Task: estimate the HSE06@PBE result for Ga3InSe4 (space group Cm).
Answer: computed lowest direct bandgap 1.216 eV

Q: What does HSE06@PBE give for Br2Cl3F3 (space group Cm) (+2.25% equibiaxial strain in (001), other strain components zero)?
A: The computed lowest direct bandgap is 3.168 eV.

Q: What does HSE06@PBE give for ZnCdMg2O4 (space group P4mm)?
A: The computed lowest direct bandgap is 3.184 eV.

Q: What does HSE06 hybrid DFT give for cubic perovskite TiSrO3 (ε = +3% along [001], all other strain components zero)?
A: The computed lowest direct bandgap is 3.550 eV.
When unstrained TiSrO3 (cubic perovskite, Pm-3m) is measured, the smallest direct gap is 3.75 eV.

Q: What does HSE06 hybrid DFT give for TiZrBa2O6 (space group P4/mmm) (uniaxial [001] strain of -1.6%)?
A: The computed lowest direct bandgap is 3.803 eV.

Q: What does GW (G₀W₀@PBE) give for Bi2TeSe (space group P3m1) (remark: doubtful: the step to a band edge, which was taken from another method's bands, may not hold here)?
A: The computed lowest direct bandgap is 0.425 eV.

Task: estimate the SCAN result for InGaN2 (space group P-6m2) (on the lattice of InAlN2).
Answer: computed lowest direct bandgap 0.724 eV
Experiment gives In0.5Ga0.5N (alloy, wurtzite, P63mc) a band gap of 1.75 eV (film, 295 K, optical absorption).

Task: estimate the r2SCAN meta-GGA result for GaAlSe3 (space group C2/m).
Answer: computed lowest direct bandgap 0.593 eV

Q: What does DFT (PBE) give for Zn3Mg2O5 (space group R3m) ((0001) biaxial strain, ε = +0.8%)?
A: The computed lowest direct bandgap is 1.192 eV.
Measurements on Zn0.6Mg0.4O (alloy, wurtzite, P63mc) find an optical gap of 4.35 eV (film, 298 K, approximate, excitonic absorption edge, barrier layers, optical transmittance).

Q: What does HSEsol give for Sr3Ti2SnO9 (space group P-3m1)?
A: The computed lowest direct bandgap is 4.099 eV.

Task: estimate the DFT-LDA result for SnSi3 (space group Pmn21).
Answer: computed lowest direct bandgap 0.284 eV

Q: What does HSEsol give for InGaLa2O6 (space group R-3)?
A: The computed lowest direct bandgap is 4.657 eV.

Task: estimate the DFT (PBEsol) result for rhombohedral CuScO2 ([11-20], [1-100] shear strain component = +1.5%).
Answer: computed lowest direct bandgap 2.204 eV
When unstrained CuScO2 (3-layer polytype, R-3m) is measured, the optical gap is 3.88 eV (powder, UV-vis absorption spectra).

Q: What does DFT (PBE) give for K2AuAs (space group Cmcm) (+2% biaxial strain in the (001) plane)?
A: The computed lowest direct bandgap is 1.069 eV.

Q: What does GW (G₀W₀@PBE) give for TaBaSbO6 (space group F-43m)?
A: The computed lowest direct bandgap is 4.433 eV.

Q: What does PBE+D3(BJ) give for SnPbI6 (space group R3) ([1-100], [0001] shear strain component = +1.5%)?
A: The computed lowest direct bandgap is 0.727 eV.

Q: What does HSEsol give for HgCdSe2 (space group R3m)?
A: The computed lowest direct bandgap is 0.409 eV.

Task: estimate the PBE0@PBE result for W2Se3Te (space group P3m1) (at 4 GPa).
Answer: computed lowest direct bandgap 2.522 eV

Q: What does DFT-LDA give for W3MoSe8 (space group P-6m2) (+2% uniaxial strain along [11-20])?
A: The computed lowest direct bandgap is 1.162 eV.

Task: estimate the HSE03 result for HfGe2SiO8 (space group Cmm2).
Answer: computed lowest direct bandgap 3.898 eV

Q: What does WC give for HfSrO3 (space group R3m)?
A: The computed lowest direct bandgap is 4.007 eV.
Experiment gives HfSrO3 (Pnma) a band gap of 6.1 eV (film, spectroscopic ellipsometry).

Q: What does PBE0@PBE give for Zr3HfO8 (space group Pmm2)?
A: The computed lowest direct bandgap is 6.981 eV.

Task: estimate the HSE06 hybrid DFT result for AlInCu2O4 (space group P-3m1) (ε = -1.5% along [0001], all other strain components zero).
Answer: computed lowest direct bandgap 3.325 eV

Q: What does GLLB-SC give for CuPt-ordered GaInP2 ((0001) biaxial strain, ε = -1%)?
A: The computed lowest direct bandgap is 1.302 eV.
As measured, unstrained Ga0.5In0.5P (CuPt-ordered, R3m) has a band gap of 1.85 eV (298 K, ordered alloy, smallest gap observed).